Computed values

* Al2TeSe (R3m): LDA average volume per atom 26.9 Å³/atom
* In3GaAl2Sb6 (P-4m2), under biaxial strain of -2% in the (001) plane: PBEsol average volume per atom 31.1 Å³/atom
* cubic antiperovskite Ba3NSb (Pm-3m): PBEsol average volume per atom 32.4 Å³/atom
* NaSr2OsS6 (Fm-3m), at 1.5 GPa: MACE-MPA-0 (machine-learned potential) average volume per atom 23.1 Å³/atom
* hcp Pd (P63/mmc): r2SCAN average volume per atom 15.0 Å³/atom [measured: Pd (Fm-3m): volume = 14.71 Å³/atom (diffraction)]
* SiGe5 (I-4m2), at a pressure of 4.5 GPa: PET-OMAD-S (machine-learned potential) average volume per atom 21.0 Å³/atom
* Ge7Sn5 (R3): PET-OMat-S (machine-learned potential) average volume per atom 29.0 Å³/atom
* In4PAs2Sb (R3m), under biaxial strain of -2.25% in the (0001) plane: PET-OMat-S (machine-learned potential) average volume per atom 29.5 Å³/atom
* Mg10CdPb (P-62m): PBEsol average volume per atom 22.5 Å³/atom
* InGaP2 (P3m1): PET-OMAD-S (machine-learned potential) average volume per atom 22.8 Å³/atom
* Fe5Ni3 (C222): PBEsol average volume per atom 10.9 Å³/atom
* PtCoSi (F-43m): MACE-MPA-0 (machine-learned potential) average volume per atom 13.9 Å³/atom
* Mg3CdO4 (Pm-3m): LDA average volume per atom 10.4 Å³/atom
* RuIr (P-6m2): SevenNet-l3i5 (machine-learned potential) average volume per atom 14.3 Å³/atom
* CdNiSe2 (R3m): PBE average volume per atom 24.1 Å³/atom
* Co4Cu (Cm), -3% uniaxial strain along [100]: PBEsol average volume per atom 10.4 Å³/atom
* Pb2Si (Imm2), -0.75% uniaxial strain parallel to [100]: LDA average volume per atom 32.6 Å³/atom
* BiTe (F-43m): GFN1-xTB (tight binding) average volume per atom 45.5 Å³/atom [measured: BiTe (P-3m1): volume = 33.94 Å³/atom (diffraction)]
* Ga3AlN4 (Pm), -2.25% biaxial strain in the (001) plane: GFN1-xTB (tight binding) average volume per atom 12.4 Å³/atom
* Ru4Rh2CoNiAl8 (Cmmm): PBEsol average volume per atom 12.8 Å³/atom
* HfZrTiN3 (P3m1): r2SCAN average volume per atom 11.1 Å³/atom
* MnFeB8 (P2/m): PET-OMat-S (machine-learned potential) average volume per atom 7.2 Å³/atom
* BaCd2Sb2 (Cmc21): PBE+D3 average volume per atom 32.8 Å³/atom
* MnCoPtPd (Pmm2), -0.5% uniaxial strain parallel to [100]: PET-OMat-S (machine-learned potential) average volume per atom 14.0 Å³/atom
* MnPbSTe (R3m): MACE-MPA-0 (machine-learned potential) (remark: not the ground state; doubtful: it relaxed to a cell whose proportions differ from the given one's by over 8%) average volume per atom 25.4 Å³/atom
* BaSrO2 (Imma), ordered, space group P-1: SevenNet-0 (machine-learned potential) average volume per atom 19.9 Å³/atom
* InLiSe (C2/m), at a pressure of 4 GPa: PBE average volume per atom 24.3 Å³/atom
* CoPt2Ni (Pmmm): PBE average volume per atom 13.4 Å³/atom
* Ca2ZrTiO6 (P4mm): rigid-ion Morse (force field) average volume per atom 12.8 Å³/atom
* A15 V3Si: AM05 average volume per atom 12.5 Å³/atom [measured: volume = 13.03 Å³/atom (diffraction)]
* GeSi7 (P-43m), -2% uniaxial strain parallel to [111]: Tersoff (force field) average volume per atom 20.1 Å³/atom
* Ag4Bi (Ccce), at 1 GPa: r2SCAN average volume per atom 21.2 Å³/atom